DFT (r2SCAN) predicts that the (001) face of sanguite (KCuCl₃) (8.6 Å film) (remark: not the ground state) has a highest spin magnetic moment among all atomic sites of 0.546 μB. hybrid DFT (HSE06) predicts that Co3TeO6 in R3 (remark: not the ground state) has a highest spin magnetic moment among all atomic sites of 2.675 μB. Experiment gives it an ordered moment of 2.87 μB (for Co, 1.5 K, neutron powder diffraction). DFT (PBEsol) predicts that the (101) face of tetragonal Ti₅Mn₄Cu in P4/mmm (11.6 Å film) has a highest spin magnetic moment among all atomic sites of 3.331 μB. DFT (PBEsol) gives a W_Re center in orthorhombic K₄Re₂OCl₁₀ in Fmmm (1 in 4) (remark: not the ground state; doubtful: differences from other cells or methods may come from unequal k-meshes, smearings or other settings) a highest spin magnetic moment among all atomic sites of 0.992 μB. DFT (r2SCAN) predicts that the (100) face of tetragonal Cs₂AuMnBr₆ in I4/mmm (3.9 Å film) has a highest spin magnetic moment among all atomic sites of 3.905 μB. HSE06+D3(BJ) predicts that a Ta_Nb center (site 2 of 2) in trigonal SnNb₂MoS₈ in P3m1 (1 in 6) has a highest spin magnetic moment among all atomic sites of 0.696 μB. MS0 predicts that Sb substituting for Ag in delafossite AgInO2 in R-3m (1 in 7) (remark: doubtful: differences from other cells or methods may come from unequal k-meshes, smearings or other settings) has a highest spin magnetic moment among all atomic sites of 0.423 μB. hybrid DFT (HSE06) predicts that tetragonal FeIn₂S₄ in I-42m has a highest spin magnetic moment among all atomic sites of 3.425 μB. DFT (r2SCAN) gives Mo2VSe2Te4 in P3m1 (remark: doubtful: the moment doesn't fit the electron count, so bands are partly filled on this k-mesh) a highest spin magnetic moment among all atomic sites of 1.266 μB. DFT (LDA) gives monoclinic Tl₂ReBr₆ in C2/m (remark: not the ground state) a highest spin magnetic moment among all atomic sites of 2.160 μB. DFT (PBEsol) predicts that the (001) face of orthorhombic VAlF₅ in Immm (7.6 Å film) has a highest spin magnetic moment among all atomic sites of 2.287 μB. DFT (r2SCAN) predicts that a neutral V_Fe center in monoclinic SrLaFeSnO₆ in Pc (40-atom cell) (remark: not the ground state) has a highest spin magnetic moment among all atomic sites of 3.331 μB. EV93 predicts that the (010) face of monoclinic Li₂NiO₃ in C2/m (4.2 Å film) has a highest spin magnetic moment among all atomic sites of 0.955 μB. DFT (LDA) predicts that a Mo_P center (site 2 of 2) in monoclinic CaP₂N₄ in Cc (1 in 8) (remark: doubtful: differences from other cells or methods may come from unequal k-meshes, smearings or other settings) has a highest spin magnetic moment among all atomic sites of 0.756 μB. DFT (r2SCAN) predicts that a neutral Oᵢ center in orthorhombic YCuO₃ in Pnma (40-atom cell) (remark: doubtful) has a highest spin magnetic moment among all atomic sites of 0.444 μB. r²SCAN+D3(BJ) gives MnS2O6F2 in P-3 a highest spin magnetic moment among all atomic sites of 4.444 μB. DFT (PBEsol) predicts that a Mo_P center in monazite-type BiPO₄ (1 in 4) (remark: doubtful: the result may have an error that comes from the set-up or the analysis) has a highest spin magnetic moment among all atomic sites of 0.447 μB. DFT (r2SCAN) gives tetragonal Li₃UO₄ in I4/mmm a highest spin magnetic moment among all atomic sites of 1.088 μB. BLYP gives the (11-20) face of trigonal SrFeO₆I in P312 (7.8 Å film) (remark: not the ground state) a highest spin magnetic moment among all atomic sites of 2.918 μB. DFT (PBEsol) predicts that orthorhombic CuSiO₃ in Pmma (remark: not the ground state) has a highest spin magnetic moment among all atomic sites of 0.686 μB. DFT (r2SCAN) gives monoclinic Gd₂SCl₄ in C2/c a highest spin magnetic moment among all atomic sites of 6.765 μB. rMS-RPBEl predicts that trigonal Ba₃Fe₂SnO₉ in P-3m1 has a highest spin magnetic moment among all atomic sites of 3.377 μB. optB88-vdW gives La2CoPtO6 in P21/c a highest spin magnetic moment among all atomic sites of 2.373 μB. Experimentally, it has an ordered moment of 2.8 μB (monoclinic double perovskite, for Co, 12 K, neutron powder diffraction). B3LYP predicts that a neutral V_Sb center (site 2 of 3) in trigonal ordered AlAs₀.₂₅Sb₀.₇₅ in P3m1 (72-atom cell) has a highest spin magnetic moment among all atomic sites of 0.065 μB.